{"compound": "CaCd2P2", "space_group": "P-3m1, trigonal", "method": "DFT (PBEsol)", "remark": "doubtful", "one-third of the trace of the high-frequency dielectric tensor": 12.15, "directionally averaged long-wavelength refractive index": 3.486}
{"compound": "Ca2CdTe3", "space_group": "Immm", "method": "DFT (PBEsol)", "remark": "doubtful", "one-third of the trace of the high-frequency dielectric tensor": 9.282, "directionally averaged long-wavelength refractive index": 3.047}
{"compound": "Sc5AgS8", "space_group": "F-43m, cubic", "method": "DFT (PBEsol)", "remark": "doubtful", "one-third of the trace of the high-frequency dielectric tensor": 7.790, "directionally averaged long-wavelength refractive index": 2.791}
{"compound": "Ba2ScNbO6", "space_group": "Amm2, orthorhombic", "system": "(010)-plane biaxial strain: -1.5%", "method": "DFT (PBEsol)", "remark": "doubtful", "one-third of the trace of the high-frequency dielectric tensor": 5.223, "directionally averaged long-wavelength refractive index": 2.285}
{"compound": "C6H11I3N2O", "space_group": "P21/c", "method": "SOGGA", "one-third of the trace of the high-frequency dielectric tensor": 3.760, "directionally averaged long-wavelength refractive index": 1.939}
{"compound": "C6H9N3S2", "space_group": "P21, monoclinic", "method": "AK13", "one-third of the trace of the high-frequency dielectric tensor": 2.674, "directionally averaged long-wavelength refractive index": 1.635}
{"compound": "Ga5P2As2Sb", "space_group": "C2", "method": "DFT (PBEsol)", "remark": "doubtful", "one-third of the trace of the high-frequency dielectric tensor": 13.85, "directionally averaged long-wavelength refractive index": 3.722}
{"compound": "alpha-yttrium disilicate", "space_group": "P-1, triclinic", "system": "uniaxial strain ∥ [001]: +1%", "method": "r²SCAN+D3(BJ)-ATM", "one-third of the trace of the high-frequency dielectric tensor": 3.281, "directionally averaged long-wavelength refractive index": 1.811, "expt.": "unstrained Y2Si2O7 (phase not stated): refractive index 1.731 (at 589 nm, least principal value)"}
{"compound": "NaZnCoH6", "space_group": "P312, trigonal", "method": "DFT (PBEsol)", "one-third of the trace of the high-frequency dielectric tensor": 4.645, "directionally averaged long-wavelength refractive index": 2.155}
{"compound": "ordered In0.5Al0.5P0.5As0.5", "space_group": "Pmm2, orthorhombic", "system": "pressurized to 1.5 GPa", "method": "DFT (PBEsol)", "remark": "doubtful", "one-third of the trace of the high-frequency dielectric tensor": 10.45, "directionally averaged long-wavelength refractive index": 3.232}
{"compound": "c-boron nitride", "method": "DFT (PBEsol)", "one-third of the trace of the high-frequency dielectric tensor": 4.632, "directionally averaged long-wavelength refractive index": 2.152, "birefringence Δn (ne − no)": 0.000, "expt.": "electronic permittivity 4.5, refractive index 2.117 (cubic (zincblende), at 589 nm, 300 K); BN (hexagonal layered (hBN), P63/mmc): size of the birefringence 0.9 (single crystal, at 250 nm, optically negative, imaging spectroscopic ellipsometry)"}
{"compound": "BaSiF6 (barium hexafluorosilicate)", "space_group": "Fm-3m, cubic", "method": "DFT (PBEsol)", "one-third of the trace of the high-frequency dielectric tensor": 1.824, "directionally averaged long-wavelength refractive index": 1.351, "birefringence Δn (ne − no)": 0.000}